Calculated properties

HSE06 hybrid DFT run on TiSi2-type RuAl2, +1% (100) biaxial strain finished: calculated band gap = 0.51 eV [measured: unstrained RuAl2 (Fddd): band gap 0.3 eV (polycrystal, 95% dense, Arrhenius fit of resistivity above 500 K)]
DFT-LDA run on Cs2OsO2F4 (C2/m) finished: mean atomic volume = 16.6 Å3/atom
BEEF-vdW run on NbMo4Si (Amm2), +2% uniaxial strain along [001], other dimensions held finished: mean density of states in a window of roughly ±0.2 eV centred on E_F = 0.867 states/eV per atom, E(ε) − E(0) = 5.781 meV atom⁻¹, σ (uniaxial, tension positive) = 6.284 GPa
r2SCAN+D3(BJ)-ATM run on InAl3P2Sb2 (No. 156) finished: calculated minimum direct band gap = 0.737 eV
r2SCAN+D3(BJ)+SOC run on Ru3Sb (No. 194) finished: mean density of states in a window of roughly ±0.2 eV centred on E_F = 1.490 states/eV per atom
r2SCAN+D3(BJ) run on AgGeSeS2 (No. 12) finished: mean density of states in a window of roughly ±0.4 eV centred on E_F = 0.416 states/eV per atom
DFT (PBEsol) run on LiRu2Si (Fm-3m), on the lattice of LiCo2Si finished: average nearest-neighbour interatomic distance = 2.340 Å, average nearest-neighbor distance at the 8-coordinate Ru site = 2.340 Å
DFT-LDA run on VCu3 (No. 123) finished: mean atomic volume = 11.3 Å3/atom